{"formula": "Mg2CuAlS4", "sg": "I-42m", "xc": "r²SCAN", "arithmetic mean of the Voigt and Reuss shear moduli [GPa]": 26.75, "isotropic Young's modulus in the Voigt–Reuss–Hill (VRH) scheme [GPa]": 71.37, "elastic tensor component C11 [GPa]": 91.24, "elastic tensor component C12 [GPa]": 60.39, "elastic tensor component C13 [GPa]": 60.97}
{"formula": "La-Y-Zn-Ga compound LaY₃Zn₃Ga", "sg": "R3m, #160", "case": "R3m ordering, 50% unlike pairs", "xc": "GGA-PBEsol", "volume [Å³/atom]": 22.7}
{"formula": "BiCo₂SbO₆", "sg": "R-3, #148", "case": "ferromagnetic", "xc": "HSE", "largest local magnetic moment (spin contribution) [μ_B]": 2.692}
{"formula": "Zr-Os-Co compound Zr₂OsCo", "sg": "R-3m, #166", "case": "+1.5% (110) biaxial strain", "xc": "HISS", "remark": "not the ground state", "density of states N(E) averaged over approximately EF ± 0.4 eV [states/eV per atom]": 0.378, "largest local magnetic moment (spin contribution) [μ_B]": 1.868}
{"formula": "Co-Pt-Ru-Al compound CoPtRu₂Al₄", "sg": "P4mm, #99", "xc": "r²SCAN", "heat of formation [eV per atom]": -0.77}
{"formula": "wurtzite-stannite Cu₂MgSiSe₄", "case": "uniaxial strain ∥ [010]: -1%", "xc": "HSE", "calculated minimum direct energy gap [eV]": 2.164}
{"formula": "orthorhombic dichromium boride", "case": "+3.6% (001) biaxial strain", "expt.": "Cr2B (Fddd): a = 4.261, b = 7.402, c = 14.704 Å (powder, X-ray diffraction, on the paper's own axes); unstrained Cr2B (orthorhombic, Fddd): density 6.53 g/cm³ (calculated from the unit cell)", "xc": "r²SCAN", "lattice constant a [Å]": 4.340, "cell length b [Å]": 7.556, "unit-cell edge length c [Å]": 14.23, "mass per unit volume [g/cm³]": 6.534, "mean nearest-neighbour distance [Å]": 2.199, "distance from boron to the closest atom in its first coordination shell [Å]": 2.172}
{"formula": "cesium scandium sulfide CsScS₂", "sg": "P6₃/mmc, #194", "case": "pressure: 1.5 GPa", "xc": "r2SCAN+SOC", "volume [Å³/atom]": 25.2}
{"formula": "lead zinc telluride PbZn₃Te₄", "sg": "I-42m, #121", "xc": "vdW-DF3-opt1", "heat of formation [eV per atom]": -0.29}
{"formula": "Si₃W₂C₂N₃", "sg": "R3m, #160", "case": "pressure: 16 GPa", "xc": "rSCAN", "density of states N(E) averaged over approximately EF ± 0.2 eV [states/eV per atom]": 0.178}
{"formula": "In₂Ni₃Se₂ shandite", "case": "under biaxial strain of +2% in the (0001) plane, other dimensions fixed", "xc": "r²SCAN", "mean nearest-neighbour distance [Å]": 2.425, "distance from nickel to the closest atom in its first coordination shell [Å]": 2.272, "longest Ni–neighbour distance in the first coordination sphere [Å]": 2.272}
{"formula": "magnesium zinc mercury telluride Mg₂ZnHgTe₄", "sg": "Amm2, #38", "xc": "GGA-PBEsol", "hole effective mass (harmonic mean over directions) [m₀]": 0.180, "relative energy E_rel (reference: Pm ordering) [meV per atom]": -0.476}
{"formula": "GaIn₃P₂Sb₂", "sg": "Pm, #6", "xc": "r²SCAN", "remark": "doubtful: it includes the strain energy of another functional's geometry", "heat of formation [eV per atom]": -0.20}
{"formula": "Lu6TaO12", "sg": "R-3", "case": "-3% biaxial strain in the (0001) plane", "xc": "r²SCAN", "volume [Å³/atom]": 12.4}
{"formula": "V-Pd compound V₄Pd", "sg": "Fmmm, #69", "case": "pressure: 12 GPa", "xc": "r2SCAN-L", "volume [Å³/atom]": 13.0}
{"formula": "Cr-Pt-Cd compound CrPt₂Cd", "sg": "P4/mmm, #123", "xc": "HSE", "volume [Å³/atom]": 15.8}
{"formula": "Ag5F4I", "sg": "I4/m", "xc": "GGA-PBEsol", "volume [Å³/atom]": 16.7}
{"formula": "PtSn₃S₆Se₂", "sg": "C2/m, #12", "xc": "HSE", "calculated minimum direct energy gap [eV]": 1.821}
{"formula": "Sc-Pd-Zn compound Sc₄Pd₃Zn", "sg": "P4/mmm, #123", "xc": "GGA-PBEsol", "heat of formation [eV per atom]": -0.77}
{"formula": "magnesium mercury zinc telluride Mg₂Hg₂ZnTe₅", "sg": "R3m, #160", "case": "R3m ordering, 25% unlike pairs", "xc": "r²SCAN", "lattice constant a [Å]": 4.563, "unit-cell edge length c [Å]": 55.57, "mass per unit volume [g/cm³]": 5.734, "mean nearest-neighbour distance [Å]": 2.761}
{"formula": "GaVO₄ (gallium vanadate)", "sg": "Cmcm, #63", "xc": "HSE", "remark": "doubtful", "effective mass of electrons [m₀]": 2.76}
{"formula": "WCo3", "sg": "Pm-3n", "case": "spins ferromagnetic", "xc": "HSE", "density of states N(E) averaged over approximately EF ± 0.2 eV [states/eV per atom]": 0.339, "spin polarization near the Fermi level [%]": -79.99, "largest local magnetic moment (spin contribution) [μ_B]": 1.236}
{"formula": "C₄H₂N₂O₄", "sg": "P2₁/c, #14", "case": "pressure: 4.5 GPa", "xc": "r2SCAN+D3(BJ)-ATM", "calculated band gap [eV]": 2.34}
{"formula": "RbAlP", "sg": "C2/m", "xc": "r²SCAN", "S-wave velocity of the polycrystalline material [km/s]": 2.640, "Debye temperature from elastic constants [K]": 294.2}